{"compound": "La2RuBiO6", "space_group": "Fm-3m, cubic", "method": "SevenNet-l3i5 (machine-learned potential)", "remark": "without LO-TO splitting", "highest zone-center phonon [cm-1]": 755}
{"compound": "Cd2AsBr", "space_group": "P3m1, trigonal", "method": "GGA-PBEsol", "remark": "without LO-TO splitting", "highest zone-center phonon [cm-1]": 210}
{"compound": "boron nitride", "space_group": "P-6m2, hexagonal", "system": "pressure: 1 GPa", "method": "rev-vdW-DF2", "remark": "without LO-TO splitting", "highest zone-center phonon [cm-1]": 1350, "experiment": "BN (hexagonal, AA' stacking, P63/mmc) at ambient pressure: highest zone-centre phonon = 1367 cm⁻¹ (infrared spectroscopy)"}
{"compound": "InGaAl2Se6", "space_group": "P-3m1, trigonal", "method": "GGA-PBEsol", "remark": "without LO-TO splitting", "highest zone-center phonon [cm-1]": 383}